Calculations on Cd7ZnS8 (P3m1) (+0.8% biaxial strain in the (11-20) plane) with GGA-PBEsol yield a calculated minimum direct band gap of 1.044 eV.

Calculations on rhombohedral PdNi (R-3m, #166) with GGA-PBEsol yield a net magnetic moment μ of 0.54 μB per atom.

Experimentally, Sb2O3 (Fd-3m) has a volume of 17.17 Å³/atom (diffraction). With GGA-PBE, we obtain for Sb2O3 (P-3m1) a mean atomic volume of 14.4 Å3/atom.

With r²SCAN, we obtain for trigonal TiMo3CN3 (P3m1, #156) (+1.6% (0001) biaxial strain) a strain perpendicular to the (0001) plane of -0.727 %.

With MACE-MPA-0 (machine-learned potential), we obtain for rhombohedral ordered Sn0.25Ge0.25Si0.5O2 (R3m, #160) a formation energy from the elements of -2.20 eV per atom.

With AM05, we obtain for a sheet of HfZr3S8 an electron affinity χ of 5.27 eV.

Calculations on hexagonal ordered Ge0.75Sn0.25 (P6_3mc, #186) with r²SCAN yield a formation energy from the elements of 0.06 eV per atom.

With GGA-PBE, we obtain for orthorhombic Sc2VC4 (Ibam, #72) a mean atomic volume of 11.5 Å3/atom.

With GGA-PBE, we obtain for orthorhombic HfNiGe2Si2 (F222, #22) a mean atomic volume of 15.7 Å3/atom.

Calculations on rhombohedral PdIr (R-3m, #166) (-1.2% (0001) biaxial strain) with PW91 yield an average DOS within approximately ±0.2 eV of the Fermi level of 1.229 states/eV per atom and a mean Fermi velocity ⟨vF⟩ of 4.081 10⁵ m/s.

With PET-OMAD-S (machine-learned potential), we obtain for tetragonal ScGeSbTe4 (I-4m2, #119) (remark: without LO-TO splitting) a highest phonon wavenumber at q = 0 (without LO–TO splitting) of 188 cm-1.

With GGA-PBE, we obtain for rhombohedral ordered Mg0.5Cd0.5SnO3 (R3, #146) (external pressure of 6 GPa) a cell parameter a of 5.401 Å, a lattice parameter c of 14.31 Å, a mass per unit volume of 6.476 g/cm^3, an average nearest-neighbor distance of 2.070 Å, a shortest O–X distance (X in the first shell) of 2.047 Å and a maximum distance from O to its first-shell neighbors of 2.200 Å.